Calculated properties

Task: estimate the LDA result for ScBr2Cl (P1).
Answer: calculated bandgap energy 2.8 eV

Q: What does r2SCAN give for CaZrBi2 (R-3m) (-2.4% uniaxial strain along [1-100])?
A: The calculated bandgap energy is 0.0 eV.

Task: estimate the r²SCAN0 result for CdInSbS (R3m).
Answer: calculated bandgap energy 1.2 eV

Q: What does HSE06 give for orthorhombic ordered In0.75Al0.25P (Pmm2) (on the lattice of In3AlAs4)?
A: The calculated bandgap energy is 1.3 eV.
Experimentally, In0.75Al0.25P (alloy, P63mc) has a band gap of 2.05 eV (nanostructure, 300 K, cathodoluminescence).

Q: What does HSE06 give for monoclinic ZnSnAsSb (Cc)?
A: The calculated bandgap energy is 0.4 eV.

Q: What does r²SCANh give for rhombohedral Ba4N2HI (R-3m) (+2.25% uniaxial strain along [0001])?
A: The calculated bandgap energy is 2.0 eV.

Task: estimate the HSE06 result for trigonal CaTlO6Cl (P312).
Answer: calculated bandgap energy 2.5 eV

Q: What does HSE06 give for monoclinic VTaGe4 (C2/m)?
A: The calculated bandgap energy is 0.0 eV.

Task: estimate the AM05 result for tetragonal NbCu (P4/mmm).
Answer: calculated bandgap energy 0.0 eV

Q: What does HSE06 give for Cs2KRbPt2C4 (Cm) (-1% biaxial strain in the (010) plane)?
A: The calculated bandgap energy is 1.8 eV.

Task: estimate the SCAN+rVV10 result for cubic Zr3Cd (Pm-3m).
Answer: calculated bandgap energy 0.0 eV

Q: What does LDA give for La2LuScO6 (P21/c)?
A: The calculated bandgap energy is 4.0 eV.

Q: What does PBEsol+D3(BJ) give for tetragonal Cs2InBr5 (P4/mmm)?
A: The calculated bandgap energy is 1.5 eV.

Task: estimate the TASK result for triclinic KCaI2Br (P1) (+3% biaxial strain in the (001) plane, other dimensions held).
Answer: calculated bandgap energy 6.2 eV

Q: What does HSE06 give for cubic RuAl2 (Fm-3m)?
A: The calculated bandgap energy is 0.0 eV.
Experimentally, RuAl2 (Fddd) has a band gap of 0.3 eV (polycrystal, 95% dense, Arrhenius fit of resistivity above 500 K).

Task: estimate the HSE03 result for La3GaC (Pm-3m).
Answer: calculated bandgap energy 0.0 eV